{"compound": "CdCu₂SiO₄", "space_group": "P3̄m1, no. 164", "method": "PBEsol", "total magnetic moment per atom [μ_B/atom]": 0.00}
{"compound": "TiAl3-type Pt₃V", "system": "under uniaxial strain of -3% in the [110] direction", "method": "PBEsol", "total magnetic moment per atom [μ_B/atom]": 0.13, "experimental value": "unstrained Pt3V (I4/mmm): saturation moment per atom = 0.025 μB (4.2 K, high-field magnetization to 150 kOe)"}
{"compound": "VNb₄N₅", "space_group": "I4/mmm, no. 139", "method": "optB86b-vdW", "total magnetic moment per atom [μ_B/atom]": 0.10}
{"compound": "Na14MnNiO9", "space_group": "P3", "method": "PBE+U", "total magnetic moment per atom [μ_B/atom]": 0.28}
{"compound": "Mn₂AsPSe₆", "system": "freestanding sheet, with the lattice vectors of Mn₂AsPS₆", "method": "PBEsol", "remark": "doubtful: a control may not isolate what it is meant to, or may not be quite as described", "total magnetic moment per atom [μ_B/atom]": 0.40}
{"compound": "Cr3MnSe4", "space_group": "P2/m", "system": "+1.2% uniaxial strain along [100]", "method": "RPBE", "total magnetic moment per atom [μ_B/atom]": 0.10}
{"compound": "YFe6Ga6", "space_group": "Immm", "system": "on the lattice of HfFe6Ga6", "method": "LDA", "total magnetic moment per atom [μ_B/atom]": 0.68, "experimental value": "unstrained YFe6Ga6 (alloy, I4/mmm): saturation moment per atom = 0.6615 μB (magnetization)"}
{"compound": "Co₃Ta₂Ge", "space_group": "P6₃/mmc, no. 194", "method": "PBE", "total magnetic moment per atom [μ_B/atom]": 0.00}
{"compound": "VNa₂F₆", "space_group": "P3̄1m, no. 162", "method": "PBE", "total magnetic moment per atom [μ_B/atom]": 0.11}
{"compound": "RuHfSr₂O₆", "space_group": "I4/m, no. 87", "method": "LDA", "total magnetic moment per atom [μ_B/atom]": 0.19}
{"compound": "calcite-type VBO₃", "system": "+1% biaxial strain parallel to (0001)", "method": "SCAN", "total magnetic moment per atom [μ_B/atom]": 0.40, "experimental value": "unstrained VBO3 (R-3c): net moment = 0.362 μB/atom (from static magnetisation)"}
{"compound": "TaRuSr₂O₆", "space_group": "P4/mmm, no. 123", "system": "+0.8% biaxial strain parallel to (001)", "method": "SCAN", "total magnetic moment per atom [μ_B/atom]": 0.10}
{"compound": "C14 Laves phase Fe₂Ti", "system": "-2% biaxial strain parallel to (112̄0)", "method": "PBEsol", "total magnetic moment per atom [μ_B/atom]": 0.36}
{"compound": "Cu₃Co", "space_group": "C2/m, no. 12", "method": "PBE", "total magnetic moment per atom [μ_B/atom]": 0.35}
{"compound": "cubic perovskite NiKF₃", "system": "+3% biaxial strain parallel to (001)", "method": "PBE", "total magnetic moment per atom [μ_B/atom]": 0.00}
{"compound": "Ti₄FeMnO₈", "space_group": "F4̄3m, no. 216", "system": "+2% biaxial strain parallel to (001)", "method": "PBE+U", "remark": "doubtful: the cells may be in different spin or electronic states, so their differences needn't come from the stated change", "total magnetic moment per atom [μ_B/atom]": 0.49}
{"compound": "Cu₂Br₃", "space_group": "R3̄c, no. 167", "method": "HSEsol", "total magnetic moment per atom [μ_B/atom]": 0.20}
{"compound": "Cu₃MnN", "space_group": "P4/mmm, no. 123", "method": "PBE", "remark": "not the ground state", "total magnetic moment per atom [μ_B/atom]": 0.59}
{"compound": "SnVS₄", "space_group": "P2/m, no. 10", "system": "under uniaxial strain of +1.6% in the [001] direction", "method": "PBE+D3(BJ)", "total magnetic moment per atom [μ_B/atom]": 0.12}
{"compound": "FeBiO₃", "space_group": "R3c, no. 161", "method": "HSEsol", "total magnetic moment per atom [μ_B/atom]": 1.00, "experimental value": "FeBiO3 (perovskite): saturation moment per atom = 0.01 μB (in a saturating field, 5 K, weak ferromagnetism of canted antiferromagnet, epitaxial film, SQUID magnetometry)"}
{"compound": "Pt₂FeMn", "space_group": "Pmmm, no. 47", "method": "LDA", "total magnetic moment per atom [μ_B/atom]": 0.00}
{"compound": "VBr2", "space_group": "P-3m1", "system": "on the lattice of VI2", "method": "LDA", "total magnetic moment per atom [μ_B/atom]": 1.00}
{"compound": "NbNdBa₂O₆", "space_group": "C2/m, no. 12", "method": "PBE", "total magnetic moment per atom [μ_B/atom]": 0.30}
{"compound": "Mn₃Se₂Te", "space_group": "P3m1, no. 156", "system": "with the lattice vectors of Cu₃Se₂Te", "method": "PBE", "total magnetic moment per atom [μ_B/atom]": 1.57}
{"compound": "MnPd6Ni5", "space_group": "P4/mmm", "method": "vdW-DF-cx", "total magnetic moment per atom [μ_B/atom]": 0.80}
{"compound": "Li2Co3F8", "space_group": "R-3m", "method": "LDA+U", "total magnetic moment per atom [μ_B/atom]": 0.69}
{"compound": "Al₂FeLa₃O₉", "space_group": "P4/mmm, no. 123", "method": "PBE", "total magnetic moment per atom [μ_B/atom]": 0.15}
{"compound": "Cu₃Ti₄YO₁₂", "space_group": "Im3̄, no. 204", "system": "under uniaxial strain of +1.6% in the [111] direction", "method": "PBE", "total magnetic moment per atom [μ_B/atom]": 0.10}
{"compound": "L21 GaNi₂Ti", "system": "with the lattice vectors of TiNi₂Al", "method": "rev-vdW-DF2", "total magnetic moment per atom [μ_B/atom]": 0.00}
{"compound": "VHfO₄", "space_group": "Pmn2₁, no. 31", "method": "PBEsol", "total magnetic moment per atom [μ_B/atom]": 0.17}
{"compound": "Ni₃Co₅Fe₈", "space_group": "P2/m, no. 10", "system": "-1.6% biaxial strain parallel to (001)", "method": "PBEsol", "total magnetic moment per atom [μ_B/atom]": 2.06}
{"compound": "Eu₂SiS₄", "space_group": "P2₁/m, no. 11", "method": "PBE+U", "total magnetic moment per atom [μ_B/atom]": 2.00}